Computed values

In experiments on Se (P3221), the volume is 27.10 Å³/atom (diffraction).
Q: What does r²SCAN+D3(BJ) give for trigonal Se?
A: The volume is 26.6 Å³ per atom.

Task: estimate the HSE06@PBE result for Zn6S3SeTe2 (P3m1) (-1.6% biaxial strain in the (0001) plane).
Answer: calculated band gap 1.14 eV

Task: estimate the PET-OMAD-S (machine-learned potential) result for Cs2AuPI6 (#123).
Answer: volume 36.6 Å³ per atom

Task: estimate the PBEsol result for aluminum sulfide (Al3S4) (#227) (under +2.25% shear between [001] and [110]).
Answer: mean distance to the nearest neighbour 2.329 Å, shortest distance from Al to its first shell of neighbours 2.289 Å and longest distance from Al to its first shell of neighbours 2.434 Å

Task: estimate the PBE result for iron tungsten molybdenum oxide (Fe2WMoO8) (#3) ((010) biaxial strain, ε = +1.6%).
Answer: magnetic moment 0.67 μB per atom

Task: estimate the PBE+D3(BJ) result for GeSiCSn (#160).
Answer: density of states within about 0.2 eV of the Fermi level 0.048 states/eV per atom

Q: What does PBE+D3 give for ordered Sn0.75Si0.25C (#215) ((001) biaxial strain, ε = -0.8%)?
A: The calculated smallest direct gap is 1.845 eV.

Task: estimate the PBE+SOC result for a two-dimensional structure of Sc2Se2Te.
Answer: ionization energy 5.40 eV